First-principles data

r2SCAN predicts that W2FePd (space group No. 2) has an atomic volume of 14.8 Å^3/atom.
r2SCAN predicts that CoNi2Zn (space group Fm-3m) has an atomic volume of 11.3 Å^3/atom.
r2SCAN predicts that MnFe6H (space group No. 139) has an atomic volume of 10.8 Å^3/atom.
r2SCAN predicts that Mg4SnB2 (space group R-3m) has an atomic volume of 17.0 Å^3/atom.
r2SCAN+rVV10 predicts that CuTiS2 (space group No. 31) has an atomic volume of 16.1 Å^3/atom.
r2SCAN+rVV10 predicts that wurtzite ZnTe (space group P63mc) has an atomic volume of 28.1 Å^3/atom. As measured, ZnTe (P63mc) has a volume of 27.59 Å³/atom (diffraction).
r2SCAN predicts that LiMn2Pd3 (space group No. 51) has an atomic volume of 14.3 Å^3/atom.
r2SCAN gives CoVWN4 (space group No. 115) an atomic volume of 10.6 Å^3/atom.
r2SCAN predicts that YTi4N5 (space group No. 166) has an atomic volume of 10.3 Å^3/atom.
r2SCAN predicts that Er2LuC2 (space group No. 194) has an atomic volume of 20.1 Å^3/atom.
PBEsol predicts that YMnC (space group No. 62) has an atomic volume of 14.9 Å^3/atom.
r2SCAN gives TlPd2TiO5 (space group P-3m1) an atomic volume of 16.4 Å^3/atom.